Formula, Symmetry, experiment, Method, Result
SiGeBi2Se6, "P31m, No. 157", -, r2SCAN+D3(BJ), theoretical density 5.943 g/cm³; mean nearest-neighbor separation 2.447 angstrom; length of lattice vector a 6.826 angstrom; length of lattice vector c 6.872 angstrom; average distance from Si to its 4 nearest neighbors 2.290 angstrom; average distance from Ge to its 4 nearest neighbors 2.369 angstrom
In3Ga2Al2As7, "R3m, No. 160", -, r²SCAN, theoretical density 5.006 g/cm³; mean nearest-neighbor separation 2.491 angstrom; length of lattice vector a 4.141 angstrom; length of lattice vector c 71.19 angstrom; average distance from the As site to its 4 nearest neighbors 2.540 angstrom
NbRuPdCu, "Pmmm, No. 47", -, PBEsol, theoretical density 10.78 g/cm³; mean nearest-neighbor separation 2.602 angstrom; length of lattice vector a 3.583 angstrom; lattice parameter b 3.773 angstrom; length of lattice vector c 4.148 angstrom; average distance from the Pd site to its 12 nearest neighbors 2.715 angstrom
KRbMg3GeP4, P2, -, r²SCAN, theoretical density 2.592 g/cm³; mean nearest-neighbor separation 2.680 angstrom; length of lattice vector a 5.969 angstrom; lattice parameter b 5.978 angstrom; length of lattice vector c 7.620 angstrom; conventional unit cell angle β 111.8 degrees
RuPt5Al6, C2/m, -, r²SCAN, theoretical density 12.06 g/cm³; mean nearest-neighbor separation 2.561 angstrom; length of lattice vector a 8.835 angstrom; lattice parameter b 5.880 angstrom; length of lattice vector c 7.260 angstrom; conventional unit cell angle β 115.3 degrees
Ti3MoC2As2, "P3m1, No. 156", -, r²SCAN, theoretical density 6.509 g/cm³; mean nearest-neighbor separation 2.273 angstrom; length of lattice vector a 3.215 angstrom; length of lattice vector c 11.78 angstrom; average distance from the Mo site to its 3 nearest neighbors 2.174 angstrom
BaPtSn3, I4mm, "a = 4.85 Å (single crystal, single-crystal X-ray diffraction)", r²SCAN, theoretical density 8.427 g/cm³; mean nearest-neighbor separation 2.862 angstrom; length of lattice vector a 4.934 angstrom; length of lattice vector c 11.15 angstrom; average distance from the Pt site to its 5 nearest neighbors 2.691 angstrom
LaLu3O4F4, "Imm2, No. 44", -, r²SCAN, theoretical density 8.135 g/cm³; mean nearest-neighbor separation 2.187 angstrom; length of lattice vector a 3.319 angstrom; lattice parameter b 12.23 angstrom; length of lattice vector c 8.084 angstrom; average distance from the O site to its 12 nearest neighbors 2.791 angstrom